Compound  Symmetry  System  Theory  Result  experiment
Pt₃Ru₅  Pmm2, no. 25  uniaxial strain ε = +1% along [100]  PET-OMAD-S (machine-learned potential)  V/N 14.0 A^3/atom  -
ω-titanium  -  -  SevenNet-l3i5 (machine-learned potential)  Hill shear modulus 17.92 GPa; VRH Young's modulus 50.52 GPa; E − E_hcp 27.78 meV per atom; νH 0.409; polycrystalline P-wave velocity 5.003 km/s; isotropic aggregate VS 1.959 km/s  shear modulus = 60 GPa (polycrystal, resonant ultrasound), Young's modulus = 152 GPa (polycrystal, resonant ultrasound); Ti (P63/mmc): Poisson's ratio = 0.321 (isotropic), longitudinal speed of sound = 6.07 km/s (polycrystal, 295 K), transverse speed of sound = 3.11 km/s (polycrystal, 293 K)
BP  P63/mmc  -  optB88-vdW  Hill shear modulus 48.17 GPa; VRH Young's modulus 118.9 GPa; elastic stiffness coefficient c11 390.8 GPa; elastic stiffness coefficient c12 111.0 GPa; elastic stiffness coefficient c13 -1.64 GPa; elastic stiffness coefficient c33 39.35 GPa  BP (F-43m): shear modulus = 136 GPa, Young's modulus = 324 GPa
niobium mononitride (NbN)  I4₁md, no. 109  -  GGA-PBE  lowest q = 0 optical phonon frequency ν_opt (minus sign if imaginary) 216.7 cm⁻¹  -
ordered Ga₀.₅Al₀.₅Sb₀.₂₅P₀.₂₅As₀.₅  Ama2, no. 40  -  GFN1-xTB (tight binding)  compression modulus 64 GPa  -
LaLuO₆Sc₂  Pm, no. 6  -  GGA-PBEsol  V/N 12.7 A^3/atom  -
Ti2Si3C5  P3m1  +2.4% uniaxial strain along [1-100]  GW (G₀W₀@PBE)  calculated direct band gap 1.572 eV  -
ordered Cd₀.₅Hg₀.₅Co₂O₄  F4̄3m, no. 216  -  GGA-PBE  V/N 10.9 A^3/atom  -
GeWO5  Pmma  -  CHGNet 0.3.0 (machine-learned potential)  Hill shear modulus 83.87 GPa; VRH Young's modulus 222.2 GPa; νH 0.325; polycrystalline P-wave velocity 6.790 km/s; isotropic aggregate VS 3.459 km/s; elastic Debye temperature θD 512.9 K  -
ordered In₀.₅Ga₀.₅Se  I222, no. 23  biaxially strained by +1.2% in the (001) plane  r²SCAN  calculated direct band gap 0.289 eV  -
Fe₅Ni₂Pt₃  P4/mmm, no. 123  -  rSCAN  average DOS within approximately ±0.2 eV of the Fermi level 0.652 states/eV per atom; spin polarization near EF -54.01 %; maximum spin magnetic moment on a single atom 3.111 Bohr magnetons  -
AgIn₄Ni  I422, no. 97  biaxially strained by +0.5% in the (001) plane  GGA-PBE  calculated band-gap energy 0.00 eV  -